Calculated properties

Formula	Space group	System	Functional	Remark	Calculated band-gap energy [eV]	experiment
silver copper oxide AgCuO	Cmme	-	GW (G₀W₀@PBE)	doubtful: the step to a band edge, which was taken from another method's bands, may not hold here	0.83	-
magnesium cadmium zinc oxide MgCdZnO3	Cm	+3% biaxial strain in the (001) plane	LDA	-	0.63	-
ilmenite lithium niobate	-	at 4 GPa	HSE06@PBE	-	5.83	LiNbO3 (R3c) at ambient pressure: band gap 4.0 eV (approximate value)
HfNF	F-43m	-3.6% uniaxial strain along [111], other dimensions held	HSE06	-	5.49	-
SrLaGaO4	I4mm	-1.5% biaxial strain in the (100) plane	HSE06@PBE	-	5.21	-
ordered K0.25Li0.75H2N	I-4	-	HSE06@PBE	-	3.67	-
LuNaH2F2	R3m	-	PBE+D3(BJ)	-	4.23	-
2H-MoTe2	P63/mmc	+2% uniaxial strain along [11-20]	GW (G₀W₀@LDA)	-	1.01	unstrained MoTe2 (2H, P63/mmc): band gap 0.88 eV (300 K, infrared measurement at ambient conditions)
HfZrS4	-	sheet, +3.6% uniaxial strain along a shortest lattice vector	HSE06@PBE	-	2.23	-
ordered In0.125Al0.875N	Cm	-	GLLB-SC	-	4.32	-
NbW3	Pm-3m	on the lattice of NbZn3	r²SCAN	-	0.00	-
ordered Si0.5Ge0.5	P3m1	-	PBE	-	0.48	Si0.5Ge0.5 (alloy, amorphous): optical gap 1.43 eV (film, hydrogenated a-Si,Ge:H, about 50 at.% Ge, magnetron sputtered, Tauc plot)
indium antimonide	P63/mmc	-	HSE06+D4	-	0.00	InSb (zincblende, F-43m): band gap 0.17 eV (300 K)
antiperovskite Fe3GaN	-	spins ferromagnetic	PBE	-	0.00	-
barium calcium tungstate	I4/m	-	RPBE	-	2.98	band gap 3.6 eV (powder, diffuse reflectance)
CaLa2Zr	P-3m1	-	PBE	-	0.00	-
hafnium tantalum niobium silicide HfTaNb2Si4	Pmmm	-	RPBE	-	0.00	-
ordered Sn0.5Ge0.5Bi2Te4	-	two-dimensional (2D) nanosheet	HSE06	-	0.98	-
ordered In0.5Ga0.5S0.25Se0.75	-	two-dimensional (2D) nanosheet	PBE	-	1.56	-
NaIF2	R-3m	-	GW (G₀W₀@PBE)	-	5.59	-
In5AlN6	Pmm2	-	r²SCAN	-	0.27	-
zinc blende aluminum phosphide	F-43m	+3% uniaxial strain along [001]	PBEsol+D3	-	1.36	unstrained AlP (zincblende, F-43m): band gap 2.52 eV (300 K, indirect)
lead titanium ruthenium oxide Pb2TiRuO6	Fm-3m	-	HSE06	-	0.00	-
Li2TiWF12	R-3m	+1.5% biaxial strain in the (0001) plane	LDA	-	2.64	-